Calculated properties

r2SCAN+rVV10 predicts that Ba1 I6 Pb2 (No. 166) has a formation energy from the elements of -1.41 eV per atom.
When Al2 Ga1 N3 (alloy, P63mc) is measured, the band gap is 4.87 eV (film, optical transmittance and reflectance). B1WC gives Al2 Ga1 N3 (No. 164) a calculated E_gap of 4.23 eV.
r2SCAN predicts that C2 Cu1 Ga1 Nb4 (No. 187) has a formation energy from the elements of -0.47 eV per atom.
HSE06 gives Pd1 Ta8 (No. 139) a formation energy from the elements of -0.13 eV per atom.
rVV10 predicts that Al1 Cl1 S1 (No. 156) (ε_[1-100] = +1.5%, uniaxial) (remark: without LO-TO splitting) has a highest phonon wavenumber at q = 0 (without LO–TO splitting) of 551 cm⁻¹.
As measured, Ge1 Li2 Pb1 S4 (I-42m) has a band gap of 2.41 eV (tetragonal). PBEsol predicts that Ge1 Li2 Pb1 S4 (No. 121) has a calculated E_gap of 2.14 eV.
HSE06 gives Cu1 Ir1 La1 (No. 74) a volume of 18.5 Å³ per atom.
PBEsol predicts that Ga3 Si1 Sr1 (No. 107) has a second-order elastic constant C44 of 49.02 GPa, a direction-averaged ωp of 5.186 eV, a basal-plane Drude plasma energy ħω_p of 6.087 eV, a bare c-axis plasma frequency ωp,c of 2.566 eV, a direction-averaged ρλ of 18.93 10⁻¹⁶ Ω m² and an ab-plane ρ × λ of 14.33 10⁻¹⁶ Ω m².
PBEsol gives C3 Ti2 V1 (No. 164) an ab-plane ρ × λ of 13.68 10⁻¹⁶ Ω m², an out-of-plane (c-axis) ρλ product of 11.04 10⁻¹⁶ Ω m², a polycrystalline Poisson's ratio ν (Hill average) of 0.207, a longitudinal sound speed in the polycrystalline material of 10.31 km/s, an aggregate shear-wave velocity VS of 6.269 km/s and a Debye temperature from elastic wave velocities of 974.7 K.
r2SCAN predicts that Ba1 S4 Sr1 Ti1 (No. 11) (remark: doubtful) has a reciprocal of the direction-averaged inverse hole effective mass of 1.213 m0.
r2SCAN predicts that Be3MgSeTe3 (R3m) (-0.8% uniaxial strain along [0001]) (remark: without LO-TO splitting) has a highest phonon wavenumber at q = 0 (without LO–TO splitting) of 538 cm⁻¹.
r2SCAN predicts that Mg2Pb4Se5Te (P3m1) has a ρ of 5.519 g cm⁻³, a mean nearest-neighbour distance of 2.774 angstrom, a unit cell dimension a of 4.298 angstrom, a lattice parameter c of 26.33 angstrom and a mean Pb-site bond distance (CN = 4) of 3.014 angstrom.
HISS predicts that As2 Au1 Co1 Pd2 (No. 115) has a density of electronic states g(E) within roughly 0.2 eV on either side of the Fermi level of 0.369 states/eV per atom, a spin polarization near EF of -10.00 % and a highest spin moment of any atom of 2.562 μB.
HSE06 gives Bi1 H4 Mo1 Sr4 (No. 65) a total magnetic moment per atom of 0.50 μB per atom.
r2SCAN gives Co1 P4 Ru3 Y2 (No. 21) (under biaxial strain of +1% in the (001) plane) a unit cell dimension a of 5.656 angstrom, a lattice parameter b of 9.705 angstrom, a lattice parameter c of 5.572 angstrom, a ρ of 7.209 g cm⁻³, a mean nearest-neighbour distance of 2.452 angstrom and a shortest Co–neighbor distance in the first coordination shell of 2.297 angstrom.
DSH+SOC gives Cd4 S1 Se1 Te2 (No. 160) a calculated smallest valence-to-conduction band gap at the same k-point of 0.903 eV.